## Ge1 Pt1 Sn1 (F-43m)
HSE06 results
calculated Eg: 0.0 eV

## Pt1 Ru2 (I4/mmm)
HISS results
calculated Eg: 0.0 eV

## Fr2Ga2Sb2O (C2/m)
PBEsol results
calculated Eg: 0.2 eV

## phenacite-type Ge3N4, under 10 GPa pressure
LDA results
calculated Eg: 2.7 eV

## Be1 Ge1 N2 (I-42d), +0.8% (001) biaxial strain
HSE03 results
calculated Eg: 4.2 eV
experimental value: unstrained Be1 Ge1 N2 (Pmc21): band gap = 4.9 eV (powder, diffuse reflectance)

## Ir1 Mo1 O6 Ru1 (P3m1), +1% (0001) biaxial strain, out-of-plane dimension fixed
PBEsol+DMFT results
calculated Eg: 0.0 eV

## WSnMo2S8 (P-6m2)
HSE06+D3(BJ) results
calculated Eg: 0.5 eV

## Cd1 S4 Se1 Zn4 (R3m)
TASK results
calculated Eg: 2.3 eV

## Ag5 La1 (P6/mmm)
HSE06 results
calculated Eg: 0.0 eV

## Ca1 Mg5 Se6 (C2/m), -0.5% (100) biaxial strain
PBE0 results
calculated Eg: 3.7 eV

## Ti4Pt4SnSi3 (I-42m)
OFR2 results
calculated Eg: 1.0 eV

## ordered Hg0.25Zn0.75Te (R3m)
PBEsol+D3(BJ)+U results
calculated Eg: 0.4 eV

## Mg2 Mo1 O8 Sc2 W1 (C2/m), under uniaxial strain of -1.5% in the [010] direction
r2SCAN results
remark: not the ground state
calculated Eg: 0.9 eV

## C6 Hf1 Ta2 W3 (P4mm)
HSE03+SOC results
calculated Eg: 0.0 eV

## Br4 Hf1 I2 Rb2 (C2/m), with the lattice vectors of Rb2TiBr4I2
HSE06 results
calculated Eg: 3.9 eV

## Au1 Cu2 P1 Se4 (I-42m), with the lattice vectors of AgCu2PSe4
HLE17 results
calculated Eg: 0.3 eV

## GaAl4P5 (I-4), +1% biaxial strain in the (110) plane, other dimensions held
PBEsol results
calculated Eg: 1.4 eV

## Cd3 Mg3 Sn2 Zn4 (I4/mmm)
PBEsol results
calculated Eg: 0.0 eV

## K1 Na1 Nb2 O6 (Pm), -2.25% (001) biaxial strain, out-of-plane dimension fixed
DD-PBE0 results
calculated Eg: 3.8 eV

## MnFeAuAl3 (I4/mmm)
AM05 results
calculated Eg: 0.0 eV

## Cd1 O6 Sr2 Te1 (Fm-3m), with the lattice vectors of Ba2CdTeO6
LDA results
calculated Eg: 1.0 eV
experimental value: unstrained Cd1 O6 Sr2 Te1 (P21/c): band gap = 3.8 eV (powder, diffuse reflectance)

## Ir2 Sc3 Sn1 (P4/mmm)
r2SCAN results
calculated Eg: 0.0 eV

## Te (R-3)
HSE06 results
calculated Eg: 1.2 eV
experimental value: Te (P3221): band gap = 0.33 eV

## MgYAuGa (F-43m), +2% uniaxial strain along [110], other dimensions held
LDA results
calculated Eg: 0.0 eV